Computed values

crystal, space group, case, theory, remark, highest-frequency Γ mode without LO–TO splitting [cm⁻¹], expt.
rock-salt CV, Fm-3m, "(001)-plane biaxial strain: +1.6%, cell clamped out of plane", GFN1-xTB (tight binding), without LO-TO splitting, 436, -
Hf₂Li₆Se₇, C2/c, -, SevenNet-0 (machine-learned potential), without LO-TO splitting, 301, -
AgSn, P-6m2, using the AgAl cell parameters, r2SCAN, without LO-TO splitting, 239, -
CSi, P6₃/mmc, -1% uniaxial deformation along [11-20], PBE, without LO-TO splitting, 759, "unstrained CSi (3-layer polytype, F-43m): highest zone-centre phonon = 795 cm⁻¹ (Raman)"
4H-Ge, -, "(0001)-plane biaxial strain: -4.5%, cell clamped out of plane", GFN1-xTB (tight binding), without LO-TO splitting, 276, "unstrained Ge (diamond, Fd-3m): highest zone-centre phonon = 300.7 cm⁻¹ (single crystal, 298 K, Raman scattering)"
S₃Sb₂, R-3m, -, PBE+D3(BJ), without LO-TO splitting, 289, -
zinc-blende AlP, -, +2.25% (001) biaxial strain, GFN1-xTB (tight binding), without LO-TO splitting, 355, unstrained AlP (F-43m): zone-centre TO phonon = 54.6 meV (300 K)
SnPbSiO6, P2, -, MACE-MPA-0 (machine-learned potential), without LO-TO splitting, 971, -
SiO2, I41/amd, at 4 GPa, PBEsol, without LO-TO splitting, 936, "SiO2 (rutile (stishovite), P42/mnm) at ambient pressure: highest zone-centre phonon = 967 cm⁻¹ (Raman scattering)"
CdZnMn4O8, F222, -, MACE-MPA-0 (machine-learned potential), doubtful; without LO-TO splitting, 634, -
PRh₂, Fm-3m, -, PBEsol, without LO-TO splitting, 336, -
MgO, Fm-3m, -, PBE, without LO-TO splitting, 365, "highest zone-centre phonon = 396 cm⁻¹ (rocksalt, single crystal, 300 K, infrared spectroscopic ellipsometry)"
AsO₄P, Pnma, -0.8% (001) biaxial strain, r2SCAN+rVV10, without LO-TO splitting, 1259, -
CuPt-ordered AlAs₂Ga, -, -, PBE, without LO-TO splitting, 348, -
half-Heusler BiNiY, -, -1.5% (001) biaxial strain, PET-OMAD-S (machine-learned potential), without LO-TO splitting, 196, -
GaInS₂, -, "2D form, using the InGaSe₂ cell parameters", LDA, without LO-TO splitting, 308, -
MgZn, Fd-3m, -, r2SCAN, without LO-TO splitting, 287, -
As₄In₅P, I-4, "(001)-plane biaxial strain: +2%, cell clamped out of plane", GFN1-xTB (tight binding), without LO-TO splitting, 305, -
Ga₃InS₃Se, P3m1, +1.6% (0001) biaxial strain, PET-OMAD-S+D3(BJ) (machine-learned potential), without LO-TO splitting, 333, -
AlAs₄Ga₃InSb, Cm, -, MACE-MPA-0 (machine-learned potential), without LO-TO splitting, 324, -
wurtzite AlSb, P6₃mc, +1% (11-20) biaxial strain, PBE, without LO-TO splitting, 305, unstrained AlSb (F-43m): highest zone-centre phonon = 319 cm⁻¹ (infrared reststrahlen reflectivity)
BaPbZr2O6, Pmm2, -, PW91, without LO-TO splitting, 703, -
Al₂InN₆Sc₃, P4mm, -0.8% (001) biaxial strain, PBE, without LO-TO splitting, 778, -
AlIn₂P₃, Imm2, -, PBEsol, without LO-TO splitting, 418, -
hexagonal CdTe, P6₃mc, +0.8% (0001) biaxial strain, PBEsol, without LO-TO splitting, 144, unstrained CdTe (F-43m): highest zone-centre phonon = 141 cm⁻¹ (Raman scattering)
matlockite (ClFPb), P4/nmm, -2.25% (001) biaxial strain, LDA, without LO-TO splitting, 311, -
AgInCl4, C2/m, +1.5% biaxial strain in the (100) plane, LDA, without LO-TO splitting, 289, -
CsCl-type RuTi, -, at a pressure of 4.5 GPa, PBE, without LO-TO splitting, 229, -
Br₂Cl₃Cs₅, Cmmm, -, MACE-MPA-0 (machine-learned potential), without LO-TO splitting, 158, -
CaTiO3, P4mm, -, PBEsol, without LO-TO splitting, 652, -
Pb₄Se₇Sn₃, R3m, -, MACE-MPA-0 (machine-learned potential), without LO-TO splitting, 168, -
Hg₂SeTe, R3m, -, PBE+D3(BJ), without LO-TO splitting, 159, -